First-principles data

In the lab, InSb (zinc blende, F-43m) at ambient pressure shows a highest zone-centre phonon of 180 cm⁻¹ (Raman spectroscopy). We ran PBEsol on InSb (space group P4/mmm) (under 1 GPa) (remark: without LO-TO splitting) and found that its highest phonon wavenumber at q = 0 (without LO–TO splitting) is 150 1/cm.
When a freestanding sheet of WS2 is calculated with PBE, the calculated E_gap is 1.95 eV.